DFT results

PBE predicts that strontium zirconium titanium oxide (Sr₂ZrTiO₆) [I4/m] has a V/N of 13.1 Å3/atom.
PBEsol gives AgAsClNi [R3m] (at 20 GPa) a V/N of 14.4 Å3/atom.
PBE predicts that TiMoAl2 [P3m1] has a V/N of 16.2 Å3/atom.
PBE predicts that iron nickel germanide (FeNiGe₂) [Pmc2₁] has a V/N of 13.6 Å3/atom.
LDA predicts that intermetallic PdCo₅ [P6̄m2] has a V/N of 10.9 Å3/atom.
PET-OMat-S (machine-learned potential) predicts that intermetallic PdAg₃ [Cmmm] has a V/N of 17.1 Å3/atom.
Experiment gives unstrained C2N2S2Sr (C2/c) a volume of 19.12 Å³/atom (diffraction). PBEsol gives C₂N₂S₂Sr [C2/c] ((001) biaxial strain, ε = -2%) a V/N of 18.1 Å3/atom.
Measurements on CdTe (F-43m) find a volume of 34.01 Å³/atom (diffraction). PW91 gives cubic cadmium(II) telluride a V/N of 36.3 Å3/atom.
PET-OMat-S (machine-learned potential) gives AsGaIn₂Sb₂ [P3m1] a V/N of 32.0 Å3/atom.
MACE-MPA-0 (machine-learned potential) gives hafnium zirconium nickel silicide (Hf₂ZrNiSi₄) [Pm] (uniaxial strain ∥ [010]: +1%) a V/N of 16.2 Å3/atom.
In experiments on unstrained SiO2 (P6222), the volume is 13.23 Å³/atom (diffraction). PET-OMAD-S (machine-learned potential) predicts that beta-quartz silicon(IV) oxide (uniaxial strain ∥ [112̄0]: -1%) has a V/N of 13.8 Å3/atom.
Experiment gives unstrained WB (I41/amd) a volume of 10.27 Å³/atom (diffraction). SevenNet-0 (machine-learned potential) gives α-tungsten monoboride (uniaxial strain ∥ [110]: -3%) a V/N of 10.5 Å3/atom.
r2SCAN gives CuAu-I ordered As₂GaIn [P4̄m2] a V/N of 25.5 Å3/atom.
PBE+D3(BJ) gives lanthanum niobium sulfide (LaNbS₄) [Cm] (at 1 GPa) a V/N of 21.9 Å3/atom.
r2SCAN gives cadmium mercury sulfide (Cd₃HgS₄) [P3m1] (uniaxial strain ∥ [112̄0]: -1%) a V/N of 25.6 Å3/atom.
r2SCAN predicts that GeSi2O6 [C222] (-1% uniaxial strain along [100]) has a V/N of 14.4 Å3/atom.
As measured, FeAs (Pnma) has a volume of 13.81 Å³/atom (diffraction). PET-OMat-S (machine-learned potential) predicts that iron monoarsenide [P6₃/mmc] (B4-type starting model) (remark: not the ground state) has a V/N of 17.8 Å3/atom.
PBEsol gives lithium platinum sulfide (LiPt₂S₃) [R3̄m] a V/N of 18.6 Å3/atom.
As measured, Li2S (Fm-3m) has a volume of 15.62 Å³/atom (diffraction). PET-OMat-S+D3(BJ) (machine-learned potential) gives dilithium sulfide [P4₂/mnm] a V/N of 17.0 Å3/atom.
GFN1-xTB (tight binding) predicts that Pb₄SSe₃ [I4/mmm] (remark: doubtful: the cells may differ in a second way, such as a distortion that only some of them made, so their differences needn't come from the stated change) has a V/N of 25.3 Å3/atom.
optB88-vdW gives PtAgCuAl [Pmmm] (+1% uniaxial strain along [010]) a V/N of 15.1 Å3/atom.
r2SCAN predicts that hafnium titanium nitride (Hf₂Ti₃N₅) [Immm] ((001) biaxial strain, ε = -1.6%) has a V/N of 10.2 Å3/atom.
PBEsol gives GaAl5P2Sb4 [Cm] (+1.5% uniaxial strain along [010]) a V/N of 26.2 Å3/atom.
PBE+U predicts that manganese thallium oxide (MnTl₂O₄) [Fd3̄m] has a V/N of 15.1 Å3/atom.
SCAN gives zirconium titanium silicide (ZrTiSi₄) [F222] a V/N of 15.3 Å3/atom.
PET-OMAD-S (machine-learned potential) predicts that gallium scandium oxide (GaScO₃) [R3c] (uniaxial strain ∥ [112̄0]: -0.8%) has a V/N of 10.6 Å3/atom.
Experimentally, ZnTe (F-43m) has a volume of 28.22 Å³/atom (diffraction). r2SCAN predicts that zinc telluride [F4̄3m] has a V/N of 28.6 Å3/atom.
PBEsol predicts that Tl2CsScF6 [I4/m] has a V/N of 19.8 Å3/atom.
In experiments on unstrained Fe (Im-3m), the volume is 11.73 Å³/atom (diffraction). PET-OMat-S (machine-learned potential) gives bcc Fe [Im-3m] (+1% biaxial strain in the (001) plane) a V/N of 11.5 Å3/atom.
Experiment gives La (P63/mmc) at ambient pressure a volume of 37.42 Å³/atom (diffraction). MACE-MPA-0 (machine-learned potential) predicts that lanthanum metal [Fm3̄m] (at 8 GPa) has a V/N of 29.8 Å3/atom.
Experiment gives Ba2MnS3 (Pnma) a volume of 27.66 Å³/atom (293 K, diffraction). PBE predicts that barium manganese sulfide (Ba₂MnS₃) [P6̄] has a V/N of 36.7 Å3/atom.
optB88-vdW gives MoSSe [P63mc] a V/N of 19.9 Å3/atom.